Simulation summary

Within PBEsol, rhombohedral Cd4PbS4Se [R3m, no. 160] (on the lattice of Cd4HgS4Se) is found to have a lowest optical phonon at the zone centre (negative if imaginary) of -28.30 cm⁻¹.
orthorhombic B3N2P [Imm2, no. 44] (+1.2% biaxial strain in the (100) plane) was studied in MACE-MPA-0 (machine-learned potential), where its energy relative to the unstrained cell equals 3.714 meV/atom and its mean in-plane stress, positive in tension equals 6.185 GPa.
Within MACE-MPA-0 (machine-learned potential), hexagonal chromium arsenide CrAs2 [P63/mmc, no. 194] (remark: doubtful: it relaxed to a cell whose proportions differ from the given one's by over 8%) is found to have a volume of 16.5 Å³/atom.
tetragonal CuPS3 [P42/mnm, no. 136] (at 8 GPa) was studied in r²SCAN+D4, where its calculated smallest direct gap equals 1.337 eV. As measured, CuPS3 (P42/mnm) at ambient pressure has a band gap of 2.2 eV (298 K, UV-vis diffuse reflectance).
Within PBEsol, tetragonal calcium tin arsenide CaSn2As [P4/mmm, no. 123] (on the lattice of CaSn2Sb) (remark: without LO-TO splitting) is found to have a highest zone-center phonon frequency of 168 cm-1.
Within BEEF-vdW, trigonal potassium rubidium thallium sulfide KRb3Tl4S4 [P3m1, no. 156] is found to have a mean electron effective mass of 0.39 m_e.
orthorhombic chromium palladium nickel phosphide Cr2PdNi3P3 [Amm2, no. 38] was studied in HSEsol, where its density of states within about 0.4 eV of the Fermi level equals 0.241 states/eV per atom, its spin polarisation near the Fermi level equals -34.68 %, its largest spin moment on one atom equals 3.088 μB and its energy of mixing from PdNiP and CrNiP in the P-62m structure equals 15.39 meV/atom.
Within optB88-vdW, tetragonal intermetallic BaCuSn3 [I4mm, no. 107] (remark: without LO-TO splitting) is found to have a highest zone-center phonon frequency of 173 cm-1.
Within r²SCAN+D3(BJ), trigonal InSbSSe2 [P3m1, no. 156] is found to have a volume of 25.3 Å³/atom.
Within HSE06, tetragonal intermetallic HfAu3 [I4/mmm, no. 139] is found to have a volume of 18.1 Å³/atom.
hexagonal intermetallic SrNi [P63/mmc, no. 194] (on the lattice of BaNi) was studied in HSE03, where its net magnetic moment equals 0.25 μB/atom.
monoclinic sodium aluminum telluride NaAlTe2 [C2, no. 5] was studied in PBEsol, where its calculated band gap equals 2.14 eV.
TiAgCu [I4mm] (on the lattice of ZrAgCu) was studied in AM05, where its density of states within about 0.2 eV of the Fermi level equals 0.764 states/eV per atom, its mean Fermi velocity equals 2.073 10⁵ m/s, its spin polarisation near the Fermi level equals 4.68 % and its largest spin moment on one atom equals 0.320 μB.
Within rMGGAC, cubic Be4S3O [P-43m, no. 215] is found to have a calculated band gap of 3.29 eV.
tetragonal LiCu2SbS4 [I-4, no. 82] was studied in PBEsol, where its formation energy equals -0.45 eV/atom.
InAl3N2As2 [P3m1] (on the lattice of GaAl3N2As2) was studied in r2SCAN (remark: without LO-TO splitting), where its highest zone-center phonon frequency equals 755 cm-1.
Within HSE06, tetragonal calcium actinium oxide CaAc2O4 [I4/mmm, no. 139] is found to have a calculated smallest direct gap of 4.032 eV.
Within LDA, monoclinic MgCdZn3SSe4 [Cm, no. 8] (remark: doubtful: it includes the strain energy of another functional's geometry) is found to have an energy of mixing from Mg2Zn3SSe4 and Cd2Zn3SSe4 in the Cm structure of 5.734 meV/atom.
trigonal magnesium lead tin telluride MgPb3Sn2Te6 [P3m1, no. 156] was studied in HSE06, where its calculated band gap equals 0.75 eV.
Within PET-OMat-S (machine-learned potential), orthorhombic magnesium cadmium arsenide MgCdAs4 [P2221, no. 17] (2 + 2 superlattice) is found to have a shear modulus (Hill average) of 15.61 GPa, a Young's modulus (Hill average) of 40.57 GPa, a Poisson's ratio (Hill average) of 0.299, a longitudinal speed of sound in a polycrystal of 3.406 km/s, a transverse speed of sound in a polycrystal of 1.824 km/s and an elastic Debye temperature of 205.4 K.
tetragonal iron oxide FeO2 [P42nm, no. 102] (-0.8% uniaxial strain along [100]) was studied in mTASK, where its net magnetic moment equals 0.00 μB/atom.
Within MACE-MPA-0 (machine-learned potential), tetragonal intermetallic Hf4RhZn [P4/mmm, no. 123] is found to have a volume of 19.2 Å³/atom.
NbMo [Imma] was studied in MACE-MPA-0 (machine-learned potential), where its shear modulus (Hill average) equals 76.44 GPa, its Young's modulus (Hill average) equals 208.0 GPa, its Poisson's ratio (Hill average) equals 0.360, its longitudinal speed of sound in a polycrystal equals 6.118 km/s, its transverse speed of sound in a polycrystal equals 2.859 km/s and its elastic Debye temperature equals 374.4 K. When Nb0.5Mo0.5 (alloy, bcc, Im-3m) is measured, the Debye temperature is 380 K (calorimetric).
Within PBEsol, tetragonal barium lithium telluride BaLi2Te2 [I4/mmm, no. 139] is found to have a hole mass (harmonic mean over directions) of 0.446 m_e, a shear modulus (Hill average) of 18.44 GPa, a Young's modulus (Hill average) of 46.56 GPa, an elastic constant C11 of 68.16 GPa and an elastic constant C12 of 10.77 GPa.
Within HSE06, TaNb2Mn [Immm] is found to have a lowest optical phonon at the zone centre (negative if imaginary) of 135.2 cm⁻¹.
Within PBEsol, tetragonal InGa2PAs2 [I-4m2, no. 119] is found to have a volume of 23.5 Å³/atom.
trigonal HfZr3Se6Te2 [P3m1, no. 156] (+0.75% biaxial strain in the (0001) plane) was studied in r²SCAN+D3(BJ), where its lattice constant a equals 3.852 Å, its lattice constant c equals 25.29 Å, its density equals 6.036 g/cm³, its mean distance to the nearest neighbour equals 2.724 Å, its shortest distance from Te to its first shell of neighbours equals 2.882 Å and its longest distance from Te to its first shell of neighbours equals 2.908 Å.
trigonal WTiSi3C5 [P3m1, no. 156] (-2.4% uniaxial strain along [11-20]) was studied in SCAN+rVV10 (remark: doubtful: the cells may differ in a second way, such as a distortion that only some of them made, so their differences needn't come from the stated change), where its density of states within about 0.2 eV of the Fermi level equals 0.218 states/eV per atom, its energy relative to the unstrained cell equals 3.693 meV/atom and its uniaxial stress, positive in tension equals -7.515 GPa.
Within TM, rhombohedral sodium rhodium selenide NaRhSe2 [R-3m, no. 166] is found to have a formation energy of -0.70 eV/atom.
rhombohedral calcium rhodium arsenide Ca2Rh3As [R-3m, no. 166] (+1% biaxial strain in the (0001) plane) was studied in PET-OMAD-S (machine-learned potential) (remark: without LO-TO splitting), where its highest zone-center phonon frequency equals 271 cm-1.
orthorhombic lanthanum molybdenum nitride LaMoN3 [Ama2, no. 40] was studied in SCAN (remark: doubtful: it includes the strain energy of another functional's geometry), where its formation energy equals -1.13 eV/atom.
Within r2SCAN, monoclinic GaAl4As2N3 [C2, no. 5] is found to have a mean distance from the As site to its 4 nearest neighbours of 2.384 Å.